First-principles data

According to SevenNet-0 (machine-learned potential), tetragonal Sn<sub>2</sub>Ni<sub>2</sub>CuAg<sub>3</sub> (P-4m2) (remark: without LO-TO splitting) has a maximum zone-center phonon frequency (no LO-TO splitting) of 173 cm^-1. According to rev-vdW-DF2, orthorhombic MoTeO<sub>6</sub> (Pmn2<sub>1</sub>) ((010)-plane biaxial strain: -1.5%) has an E(ε) − E(0) of 4.498 meV atom⁻¹ and a mean in-plane normal stress in the tension-positive convention of -3.877 GPa. According to DFT-PBE, alpha-diplatinum silicide (at 5 GPa) has a mean atomic volume of 15 Å³ per atom. Experimentally, Pt2Si (I4/mmm) at ambient pressure has a volume of 15.49 Å³/atom (diffraction). According to PBE+D3(BJ), triclinic SbI<sub>3</sub>Cl<sub>8</sub> (P-1) has a mean atomic volume of 32 Å³ per atom. Experiment gives it a volume of 31.29 Å³/atom (diffraction). At the PET-MAD-S 1.6 (machine-learned potential) level, tetragonal La<sub>2</sub>CaTe<sub>4</sub> (I-42d) shows a mean atomic volume of 33 Å³ per atom. According to LAK, tetragonal InTi (P4/mmm) has a density of states N(E) averaged over approximately E<sub>F</sub> ± 0.2 eV of 0.645 states/eV per atom and a Fermi-surface average of v<sub>F</sub> of 4.436 10⁵ m/s. According to DFT-HSE06, a 2D slab of SnSrF<sub>2</sub>I<sub>2</sub> (constrained to the CaSnF<sub>2</sub>I<sub>2</sub> lattice) (remark: doubtful) has an ionization potential of 6.3 eV. According to DFT-r2SCAN, rock-salt hafnium carbide (Fm-3m) has a mean atomic volume of 12 Å³ per atom. At the WC level, LaScSi2O7 (C2) (at 16 GPa) shows a calculated band gap of 5.0 eV. According to DFT (LDA), tetragonal PbFe<sub>2</sub>SrO<sub>6</sub> (P4/mmm) (at 8 GPa) has a dilatation ΔV/V of -4.180 %. According to PET-OMAD-S+D3(BJ) (machine-learned potential), trigonal In<sub>2</sub>SeS (P-3m1) has a C<sub>44</sub> of 14.22 GPa and a Poisson's ratio (Voigt–Reuss–Hill average) of 0.290. According to DFT-HSE06, cubic perovskite lead hafnate (Pmmm initial structure) (remark: doubtful: it includes the strain energy of another functional's geometry) has an energy difference ΔE with respect to the Pm-3m phase of 0.01 meV atom⁻¹. According to HSE06@PBE, tetragonal Zr<sub>2</sub>N<sub>2</sub>O (I4/mmm) (at 1.5 GPa) has a calculated E<sub>g</sub>^dir of 3.318 eV. At the WC level, rhombohedral AuNaBr<sub>2</sub> (R-3m) (at 0.5 GPa) shows a mean atomic volume of 24 Å³ per atom. According to DFT-PBE, a 2D slab of indium monoselenide (InSe) has an ionization potential of 5.9 eV. At the DFT-PBEsol level, orthorhombic PtRhO<sub>4</sub> (Pmmm) ((001)-plane biaxial strain: +2.4%) shows a density of states N(E) averaged over approximately E<sub>F</sub> ± 0.4 eV of 0.637 states/eV per atom. At the DFT-PBE level, monoclinic Ag<sub>6</sub>CuLiO<sub>4</sub> (C2) ((010)-plane biaxial strain: -2%) shows an a of 8.376 Å and a c-axis lattice parameter of 5.728 Å. At the PBE0@PBE level, orthorhombic MoWO<sub>6</sub> (Amm2) shows a calculated E<sub>g</sub>^dir of 3.758 eV. According to DFT-PBEsol, tetragonal Ti<sub>2</sub>SnPb<sub>3</sub>O<sub>9</sub> (P4/mmm) has a mean atomic volume of 13 Å³ per atom. At the DFT-PBEsol level, tetragonal ScAsGa<sub>4</sub>Al<sub>2</sub>N<sub>8</sub> (I-4m2) (constrained to the ScInGa<sub>4</sub>Al<sub>2</sub>N<sub>8</sub> lattice) shows a calculated band gap of 0.0 eV. According to revPBE, tetragonal AuAgO (P4/mmm) (at 2.5 GPa) has a density of states N(E) averaged over approximately E<sub>F</sub> ± 0.2 eV of 0.230 states/eV per atom and a Fermi-surface average of v<sub>F</sub> of 7.784 10⁵ m/s. At the DFT-PBEsol level, trigonal RuW<sub>3</sub>N<sub>4</sub> (P3m1) (remark: doubtful: it includes the strain energy of another functional's geometry) shows a heat of formation of -0.1 eV/atom. According to DFT-PBE, InGaAl2O6 (R3) has a calculated E<sub>g</sub>^dir of 3.152 eV. According to rev-vdW-DF2, FeNiP2S6 (C2) has a crystal density of 3.320 g/cc, an average distance from each atom to its closest neighbor of 2.124 Å, an a of 5.821 Å, a b lattice parameter of 10.16 Å, a c-axis lattice parameter of 6.533 Å and an angle β between the conventional lattice vectors a and c of 107.2 °.